Simulation summary

When MgSiP2 (I-42d) is measured, the band gap is 2.03 eV (chalcopyrite). When chalcopyrite MgSiP2 [I-42d] is calculated with HSE, the calculated band gap is 2.0 eV.
When Sr2SnSe5 [P21212] (lattice parameters and atomic positions from r2SCAN+rVV10) is calculated with G₀W₀@r2SCAN, the calculated band gap is 2.1 eV.
Experiment gives CoAs3 (Im-3) a = 8.204 Å (skutterudite, 298 K). We ran r2SCAN+D4 on skutterudite CoAs3 [Im-3] and found that its lattice constant a is 8.170 Å.
We ran MS2 on LuNi2B2C [I4/mmm] and found that its volume is 10 Å³/atom.
We ran DFT-LDA on cubic Laves phase ZrV2 and found that its formation energy is 0.0 eV/atom.
As measured, Y2Ti2O7 (Fd-3m) has a formation enthalpy of -3874 kJ/mol (298 K). When pyrochlore Y2Ti2O7 is calculated with GGA-PBE, the formation energy is -3.3 eV/atom.
When α-YAl3 is calculated with vdW-DF-cx, the volume is 19 Å³/atom.
When CsCuS6 (P-1) is measured, the band gap is 2.2 eV. We ran HSEsol on CsCuS6 [P-1] and found that its calculated least direct gap is 2.20 eV.
Experimentally, CuAs2O4 (P42/mbc) has a volume of 14.65 Å³/atom (diffraction). We ran revPBE+D3 on CuAs2O4 [P42/mbc] and found that its volume is 15 Å³/atom.
When Tl4CdI6 [P4/mnc] is calculated with B3LYP (remark: it relaxed far from the starting structure), the formation energy is -0.8 eV/atom.
We ran GGA-PBE on Ag2Nb(S2)(P2S6) [Pnma] and found that its calculated least direct gap is 1.64 eV.
When MnPtSn (F-43m) is measured, the volume is 20.47 Å³/atom (diffraction). When half-Heusler MnPtSn is calculated with r2SCAN+D4, the volume is 20 Å³/atom.